| Formula | Space group | Case | experimental value | Method | Volume [Å3/atom] |
|---|---|---|---|---|---|
| K8I3Cl4 | #12 | - | - | r2SCAN+rVV10 | 39.0 |
| Ca6SiN2 | #12 | - | - | r2SCAN+rVV10 | 25.2 |
| Cs8I3Br4 | C2/m | - | - | r2SCAN+rVV10 | 55.2 |
| intermetallic Ti2Pd3Al | #10 | - | - | r²SCAN | 15.1 |
| thallium silver rhodium fluoride (TlAgRhF6) | #149 | - | - | r²SCAN | 18.0 |
| RbNaBiF6 | P-31c | - | - | r²SCAN | 20.1 |
| intermetallic Hf5TiFe4 | #123 | - | - | r²SCAN | 16.4 |
| intermetallic CrNi5 | #38 | - | - | r²SCAN | 10.9 |
| spinel zinc iron oxide | - | - | volume = 10.74 Å³/atom (diffraction) | r2SCANh | 10.6 |
| rubidium nickel phosphide (RbNiP) | #11 | - | - | r2SCAN+rVV10 | 27.4 |
| ZnV0.5Rh1.5O4 | Fd-3m | random alloy | - | r2SCAN+U | 10.9 |
| Ti2O2F3 | #9 | - | - | r2SCAN+U | 11.5 |